First-principles data

Task: estimate the PBE result for HfMoN2 [P-3m1].
Answer: volume 11.0 Å³/atom

Task: estimate the PBE+D3(BJ) result for WNbS$_{4}$ [P$\bar{6}$m2].
Answer: density of states within about 0.2 eV of the Fermi level 0.423 states/eV per atom

Q: What does PBEsol give for SbFeCTe [Pmn2$_{1}$]?
A: The density is 7.025 g/cm³, the mean distance to the nearest neighbour is 2.139 Å, the lattice constant a is 3.504 Å, the lattice constant b is 7.522 Å, the lattice constant c is 5.690 Å and the mean distance from the Sb site to its 3 nearest neighbours is 2.162 Å.

Task: estimate the PBE result for Nb$_{2}$O$_{5}$ [Pmmn].
Answer: volume 14.4 Å³/atom
Experimentally, Nb2O5 (C2/c) has a volume of 11.91 Å³/atom (diffraction).

Q: What does MACE-MPA-0 (machine-learned potential) give for LaYN$_{2}$ [P$\bar{6}$m2] (at 5 GPa)?
A: The volume is 18.6 Å³/atom.

Q: What does HSE06@PBE give for Bi2InGaO6 [P-6m2]?
A: The computed band gap is 2.32 eV.

Task: estimate the PBEsol result for GeSiO4 [P63] (+3% uniaxial strain along [0001]).
Answer: computed smallest direct gap 4.249 eV

Task: estimate the PBEsol result for BeSO4 [I-4].
Answer: elastic constant C33 91.96 GPa, elastic constant C44 33.65 GPa, Poisson's ratio (Hill average) 0.114, longitudinal speed of sound in a polycrystal 5.576 km/s, transverse speed of sound in a polycrystal 3.680 km/s and elastic Debye temperature 525.7 K

Q: What does PBE give for AgCuMn$_{2}$As$_{2}$ [Pm]?
A: The energy of formation is 0.00 eV/atom.

Q: What does PBE+D3 give for In2GaAl3N6 [Cm] (remark: doubtful: it includes the strain energy of another functional's geometry)?
A: The energy of formation is -0.78 eV/atom.

Q: What does PBE give for SrHfO$_{3}$ [R3m]?
A: The computed band gap is 3.75 eV.
In experiments on SrHfO3 (cubic perovskite, Pm-3m), the band gap is 6.1 eV.

Q: What does PBEsol give for LaCu$_{2}$ [P6/mmm]?
A: The density of states within about 0.2 eV of the Fermi level is 0.606 states/eV per atom, the mean Fermi velocity is 5.443 10⁵ m/s, the Drude plasma energy (mean over directions) is 5.239 eV, the Drude plasma energy (in the basal plane) is 5.656 eV, the Drude plasma energy (along c) is 4.284 eV and the resistivity times mean free path, ρλ (mean over directions) is 11.01 10⁻¹⁶ Ω m².